Simulation summary

Q: What does GGA-PBE give for Si2GeO6 (space group C2) (remark: doubtful)?
A: The harmonic mean of the directional hole effective masses is 3.422 m_e.

Q: What does HSE06@PBE give for K6CdTe4 (space group P63mc)?
A: The calculated energy band gap is 2.31 eV.
Experiment gives it a band gap of 2.51 eV (powder, optical).

Task: estimate the GGA-PBE result for RuCo2Si6 (space group P-3m1, trigonal).
Answer: ΔE_f -0.40 eV atom⁻¹

Task: estimate the rev-vdW-DF2 result for TiBeCTe (space group R3m, rhombohedral).
Answer: cell volume per atom 15.5 A^3/atom

Task: estimate the PBEsol+D3(BJ) result for Pb2NaCsBr6 (space group P4/mmm, tetragonal).
Answer: calculated energy band gap 1.31 eV

Task: estimate the PET-OMat-S (machine-learned potential) result for Sc2GaN3 (space group P-3m1).
Answer: cell volume per atom 11.0 A^3/atom

Q: What does r²SCAN give for BVO4 (space group I-4) (+0.8% uniaxial strain along [110])?
A: The electron effective mass is 2.66 m_e.

Task: estimate the GGA-PBEsol result for hcp indium metal.
Answer: lowest q = 0 optical phonon frequency ν_opt (minus sign if imaginary) 41.59 1/cm

Task: estimate the LDA (VWN) result for PtHf3 (space group P6_3/mmc, hexagonal).
Answer: electronic density of states near the Fermi level (within about 0.2 eV) 1.043 states/eV per atom

Q: What does WC give for AgNi (space group R-3m, rhombohedral) (+1.5% uniaxial strain along [0001], other dimensions held) (remark: doubtful)?
A: The electronic density of states near the Fermi level (within about 0.2 eV) is 1.036 states/eV per atom.

Q: What does GGA-PBE give for Ni3PtFe2Mn2 (space group Amm2, orthorhombic) (+1% uniaxial strain along [100])?
A: The net spin moment is 1.79 Bohr magnetons per atom.

Task: estimate the MACE-MPA-0 (machine-learned potential) result for Ca3Au8 (space group Im-3m).
Answer: cell volume per atom 23.3 A^3/atom

Task: estimate the DFT-LDA result for CdSiSb2 (space group P3m1) (on the lattice of CdSiBi2).
Answer: average nearest-neighbor distance ⟨d_NN⟩ 2.684 Å and average nearest-neighbor distance at the 4-coordinate Sb site 2.769 Å

Q: What does PBE+D3 give for GaIn3Te2Se2 (space group P3m1, trigonal) (-1.2% biaxial strain in the (0001) plane)?
A: The calculated energy band gap is 0.16 eV.

Q: What does PET-MAD-S 1.6 (machine-learned potential) give for Zr5HfN6 (space group Cm, monoclinic) (-0.8% biaxial strain in the (001) plane)?
A: The total energy per atom referenced to zero strain is 2.575 meV per atom and the half-trace of the in-plane stress tensor (compression negative) is -4.332 GPa.

Task: estimate the revPBE result for B1 scandium mononitride.
Answer: density of states at the Fermi level 0.013 states/eV per atom

Q: What does GGA-PBE give for calcite-type scandium orthoborate (space group R-3c, rhombohedral) (-1% biaxial strain in the (11-20) plane)?
A: The a is 4.774 Å, the cell parameter along the c axis is 15.32 Å, the ρ is 3.391 g cm⁻³, the average nearest-neighbor distance ⟨d_NN⟩ is 1.534 Å, the minimum first-shell coordination distance d_min of B is 1.386 Å and the longest B bond length in the first coordination shell is 1.388 Å.
In the lab, unstrained ScBO3 (R-3c) shows a = 4.748, c = 15.262 Å (diffraction). In the lab, unstrained ScBO3 (calcite type, R-3c) shows a density of 3.45 g/cm³.

Q: What does PET-MAD-S 1.6+D3(BJ) (machine-learned potential) give for Ca2Rb2Cl5Br (space group Cmmm, orthorhombic)?
A: The compression modulus is 26 GPa.

Task: estimate the rSCAN result for SnTiS2Se2 (space group P3m1, trigonal) (remark: doubtful: the gap is so narrow that the bands may be inverted).
Answer: harmonic mean of the directional hole effective masses 0.200 m_e

Q: What does DFT-LDA give for PtWS4 (space group P2/m, monoclinic)?
A: The cell volume per atom is 17.5 A^3/atom.

Task: estimate the r²SCAN result for Fe2Cr (space group Fmmm, orthorhombic).
Answer: electronic density of states near the Fermi level (within about 0.4 eV) 0.762 states/eV per atom and highest spin moment of any atom 2.416 μ_B

Q: What does PET-OMat-S (machine-learned potential) give for cubic double perovskite TaBiBa2O6 (+1% biaxial strain in the (110) plane)?
A: The total energy per atom referenced to zero strain is 2.044 meV per atom and the half-trace of the in-plane stress tensor (compression negative) is 1.943 GPa.

Task: estimate the PET-OMAD-S (machine-learned potential) result for Sn2Si4C5Ge (space group Pm, monoclinic).
Answer: ΔE_f 0.20 eV atom⁻¹

Task: estimate the r²SCAN result for chalcopyrite ZGP (space group I-42d, tetragonal) (-2% biaxial strain in the (001) plane).
Answer: cell volume per atom 19.4 A^3/atom
In the lab, unstrained ZnGeP2 (I-42d) shows a volume of 20.05 Å³/atom (diffraction).

Q: What does r²SCAN give for Ni2PAs (space group P-6m2) (+3% biaxial strain in the (0001) plane)?
A: The electronic density of states near the Fermi level (within about 0.2 eV) is 0.509 states/eV per atom.

Task: estimate the GGA-PBEsol result for Li3K3PAs (space group R3m, rhombohedral) (+0.8% biaxial strain in the (0001) plane).
Answer: calculated lowest direct band-gap energy E_dir 1.200 eV

Q: What does GGA-PBE give for GaIn3N4 (space group Cm, monoclinic)?
A: The average nearest-neighbor distance at the 4-coordinate N site is 2.135 Å.

Q: What does PET-OMat-S (machine-learned potential) give for TiSiC2 (space group P3m1, trigonal)?
A: The ΔE_f is -0.15 eV atom⁻¹.

Task: estimate the HSE06@PBE result for AlGaInN3 (space group P3m1, trigonal) (-2.4% uniaxial strain along [0001]).
Answer: calculated lowest direct band-gap energy E_dir 2.102 eV

Q: What does GGA-PBEsol give for SiGe7 (space group Pmm2, orthorhombic)?
A: The cell volume per atom is 22.4 A^3/atom.

Task: estimate the GGA-PBE result for Hg2Zn6S7Se (space group P3m1) (+1% biaxial strain in the (11-20) plane).
Answer: electron effective mass 0.11 m_e

Task: estimate the GGA-PBEsol result for W2Zn3Mg3N8 (space group Pm, monoclinic) (+3% biaxial strain in the (001) plane).
Answer: calculated lowest direct band-gap energy E_dir 3.034 eV